C1 Si3 [P4̄m2]; r²SCAN; volume: 14.7 Å³ per atom
N6 Sc5 Y1 [P2/m]; LAK (remark: doubtful: it includes the strain energy of another functional's geometry); energy of formation: -2.02 eV per atom
Hf3ZrSe8 [C2/m]; HSE06; calculated band gap: 1.08 eV
ordered Sc₀.₈Al₀.₂N [R3̄m]; SCAN (remark: doubtful: it includes the strain energy of another functional's geometry); energy of formation: -2.03 eV per atom
Li1 Na1 O8 Ti4 [F4̄3m]; GGA-PBE; density of states within about 0.4 eV of the Fermi level: 0.352 states/eV per atom
MgSnN2 [P3m1]; GGA-PBEsol; energy of formation: -0.33 eV per atom
Al5 W3 [Pmmm]; PET-OMAD-S (machine-learned potential); energy of formation: 0.05 eV per atom
C1 N3 V2 W2 [Pmm2]; MACE-MPA-0 (machine-learned potential); energy of formation: -0.43 eV per atom
orthorhombic neodymium manganite; PBE+U; energy of formation: -2.97 eV per atom
Al1 In2 Sb3 [I4̄m2]; r²SCAN; volume: 33.2 Å³ per atom
Be4 Pd1 Zn1 [F4̄3m], in the unit cell of Be₄CuZn; GGA-PBE; mean distance to the nearest neighbour: 2.274 Å; mean distance from the Pd site to its 16 nearest neighbours: 2.555 Å
Mn1 O4 Sr2 [I4/mmm], uniaxial strain ∥ [110]: +2%; LAK; net moment: 0.00 μB per atom
corundum-type indium oxide, (0001) plane strained biaxially by +3.6%; PW91; volume: 13.6 Å³ per atom [experimental value: unstrained In2O3 (R-3c): volume 12.61 Å³/atom (diffraction)]
Al3 Ru2 [I4/mmm]; LDA (remark: doubtful: it includes the strain energy of another functional's geometry); energy of formation: -0.65 eV per atom
Ba3 Si4 [P4₂/mnm], (110) plane strained biaxially by +0.75%; GGA-PBEsol; volume: 30.0 Å³ per atom
In1 Ni3 [I4/mmm], in the unit cell of TaNi₃; GGA-PBEsol; resistivity times mean free path, ρλ (mean over directions): 7.761 10⁻¹⁶ Ω m²; resistivity times mean free path, ρλ (in the basal plane): 8.226 10⁻¹⁶ Ω m²; resistivity times mean free path, ρλ (along c): 6.972 10⁻¹⁶ Ω m²